First-principles data

Compound	Space group	measured	Theory	Result
cubic HfO2	Fm-3m	volume = 11.15 Å³/atom (diffraction)	LDA	average volume per atom 10.3 Å³/atom
ordered AlP$_{0.4}$As$_{0.4}$Sb$_{0.2}$	R3m	-	r2SCAN-L	theoretical direct gap E$_{g}$,dir 1.058 eV